DFT results

Ag₂ZnSiSe₄ (P1) | MACE-MPA-0+D3(BJ) (machine-learned potential) | formation enthalpy: -0.32 eV atom⁻¹
GeSi₂N₄ (Pm), +3% biaxial strain in the (001) plane, other dimensions held | MACE-MPA-0 (machine-learned potential) | elastic strain energy: 28.94 meV atom⁻¹ | average in-plane stress (σ_xx + σ_yy)/2 (tensile > 0): 12.68 GPa
La₂ScAlO₆ (P4/mmm), on the lattice of La2LuAlO6 | PBEsol (remark: doubtful) | orientationally averaged effective hole mass (harmonic average): 0.771 m_0
Bi₂Sb₄Te₉, atomically thin sheet | PBE | CBM depth below vacuum: 4.26 eV
zinc blende copper(I) bromide | rev-vdW-DF2 | V/N: 23.0 Å³/atom [experimental value: volume = 23.09 Å³/atom (diffraction)]
Ge8Si7C (Cm) | PET-OMat-S (machine-learned potential) | formation enthalpy: 0.13 eV atom⁻¹
MgCd₃O₄ (P3m1) | RPBE (remark: doubtful: it includes the strain energy of another functional's geometry) | formation enthalpy: -1.32 eV atom⁻¹
IrRhCo2 (P2/m) | PBEsol | formation enthalpy: 0.27 eV atom⁻¹
Ta₂W₂CN₃ (P3m1) | PBE | electronic DOS in a window of about ±0.2 eV centered on the Fermi energy: 0.246 states/eV per atom
Sn₂SSe, atomically thin sheet | PBEsol | mean 2D Young's modulus: 37.52 N/m
Sb₂SeTe₂, atomically thin sheet | HSEsol (remark: doubtful: the step to a band edge, which was taken from another method's bands, may not hold here) | calculated lowest direct bandgap: 1.215 eV
GaAlN2 (R3m), at 0.5 GPa | PBE | V/N: 11.2 Å³/atom